{"formula": "HgBe3S2Se2", "sg": "#25", "xc": "PET-OMat-S (machine-learned potential)", "cell volume per atom [Å³/atom]": 18.6}
{"formula": "VNi6Sn", "sg": "#123", "xc": "BEEF-vdW", "cell volume per atom [Å³/atom]": 12.3}
{"formula": "Al5P3As2", "sg": "#160", "xc": "r²SCAN50", "cell volume per atom [Å³/atom]": 20.9}
{"formula": "bismuth antimonate", "sg": "#88", "xc": "HISS", "cell volume per atom [Å³/atom]": 13.3, "experiment": "BiSbO4 (C2/c): volume 12.86 Å³/atom (293 K, diffraction)"}
{"formula": "Sr3Ag2Zn2P4", "sg": "#164", "xc": "HSE06", "cell volume per atom [Å³/atom]": 22.4}
{"formula": "Li7TaO6", "sg": "#146", "case": "-1.2% [0001] uniaxial strain", "xc": "r2SCAN", "cell volume per atom [Å³/atom]": 9.1}
{"formula": "Nb2W5", "sg": "R-3m", "xc": "LDA", "cell volume per atom [Å³/atom]": 15.9}
{"formula": "Ca2La2Rh", "sg": "#123", "xc": "mBEEF", "cell volume per atom [Å³/atom]": 36.8}
{"formula": "tetragonal germanium arsenide", "xc": "PBEsol", "cell volume per atom [Å³/atom]": 19.9}
{"formula": "BaFeCoP2", "sg": "#119", "xc": "PBEsol", "cell volume per atom [Å³/atom]": 17.1}
{"formula": "Nb2WMo", "sg": "#99", "xc": "HSE06", "cell volume per atom [Å³/atom]": 16.6}
{"formula": "chalcopyrite silver gallium selenide", "xc": "PBEsol", "cell volume per atom [Å³/atom]": 24.3, "experiment": "volume 24.42 Å³/atom (diffraction)"}